{"formula": "CsKRb₂I₂Br₂", "sg": "I4̄m2", "xc": "PBE0@PBE", "theoretical energy gap [eV]": 5.52}
{"formula": "CsLiTeO₄", "sg": "I4̄", "case": "(100) surface, slab thickness = 6.0 Å", "xc": "HSE06@PBE", "theoretical energy gap [eV]": 4.92}
{"formula": "Ge₄Si₃C", "sg": "P3m1", "case": "(112̄0) surface, slab thickness = 9.5 Å", "xc": "PBE+rVV10L", "theoretical energy gap [eV]": 0.26}
{"formula": "intermetallic PdZn", "case": "thin (101)-oriented layer, around 9 angstroms thick, outermost zinc swapped out for magnesium", "xc": "DFT (r2SCAN)", "theoretical energy gap [eV]": 0.00}
{"formula": "CuAg3O2", "sg": "R-3m", "xc": "WC", "remark": "doubtful: the gap is so narrow that the bands may be crossed or inverted", "theoretical energy gap [eV]": 0.03}
{"formula": "sphalerite (ZnS)", "case": "(110) surface, slab thickness = 7.6 Å", "xc": "PBE0@PBE", "theoretical energy gap [eV]": 4.42, "measured": "bulk ZnS (zincblende, F-43m): band gap 3.85 eV (19 K, measured value quoted from literature)"}
{"formula": "Li2Ag2SO", "sg": "Immm", "xc": "DFT (r2SCAN)", "theoretical energy gap [eV]": 1.46}
{"formula": "PdTa₂S₅Se", "sg": "Cm", "case": "atomically thin sheet, 1-layer slab", "xc": "rVV10", "theoretical energy gap [eV]": 0.00}
{"formula": "2H-SnS₂", "case": "atomically thin sheet, 2 layers thick", "xc": "HSE06@PBE", "theoretical energy gap [eV]": 2.31, "measured": "SnS2 (P-3m1): band gap 2.27 eV (monolayer)"}
{"formula": "face-centered tetragonal In", "case": "(100) surface, slab thickness = 16.8 Å", "xc": "DFT (PBEsol)", "theoretical energy gap [eV]": 0.00, "measured": "bulk In (I4/mmm): band gap 0 eV (a metal, no gap)"}
{"formula": "AlIn2Ga5As8", "sg": "Cm", "xc": "HSE03", "theoretical energy gap [eV]": 0.96}
{"formula": "Si₅C₃Ge₂", "sg": "C2", "xc": "hybrid DFT (HSE06)", "theoretical energy gap [eV]": 1.17}
{"formula": "intermetallic LaIn₃", "sg": "Pm3̄m", "case": "(111) surface, slab thickness = 5.5 Å", "xc": "PBE+D3(BJ)", "theoretical energy gap [eV]": 0.00, "measured": "bulk LaIn3 (Pm-3m): band gap 0 eV (a metal, no gap)"}
{"formula": "yttrium indium gallium nitride (Y₂In₂GaN₅)", "sg": "C2/m", "xc": "DFT (PBEsol)", "theoretical energy gap [eV]": 1.23}
{"formula": "B1 MgO", "xc": "HSE06@PBE", "theoretical energy gap [eV]": 6.63, "measured": "band gap 7.7 eV (direct, optical)"}
{"formula": "cesium potassium selenide (CsK₃Se₆)", "sg": "Cm", "xc": "hybrid DFT (HSE06)", "theoretical energy gap [eV]": 1.57}
{"formula": "FePtNi", "sg": "P3m1", "xc": "DFT-LDA", "theoretical energy gap [eV]": 0.00}
{"formula": "CuPt-ordered Ga₂PAs", "case": "(112̄0) surface, slab thickness = 7.8 Å", "xc": "DFT (r2SCAN)", "theoretical energy gap [eV]": 1.40, "measured": "bulk Ga2PAs (alloy, F-43m): band gap 2.0 eV (300 K)"}
{"formula": "SnGeS₂Se₂", "sg": "Pm", "xc": "vdW-DF-cx", "theoretical energy gap [eV]": 0.23}
{"formula": "CsI3", "sg": "Pnma", "case": "(001) surface, 15.7 Å film", "xc": "DFT (PBE)", "theoretical energy gap [eV]": 1.92, "measured": "bulk CsI3 (Pnma): band gap 1.79 eV (single crystal)"}
{"formula": "CoFe", "case": "(010) film, about 10 Å thick ({110} on the underlying cubic axes), with Ti for the outermost Fe", "xc": "DFT-LDA", "theoretical energy gap [eV]": 0.00}
{"formula": "InGa₅P₃SbAs₂", "sg": "Pm", "xc": "HSE06@PBE", "theoretical energy gap [eV]": 1.02}
{"formula": "InGa₃Te₂SeS", "sg": "Cm", "xc": "r2SCAN+D4", "theoretical energy gap [eV]": 0.67}
{"formula": "AgP₂BiSe₆", "sg": "R3̄", "case": "atomically thin sheet, 3 layers thick", "xc": "DFT-LDA", "theoretical energy gap [eV]": 1.13, "measured": "bulk AgP2BiSe6 (R-3): band gap 1.44 eV (single crystal, optical transmission)"}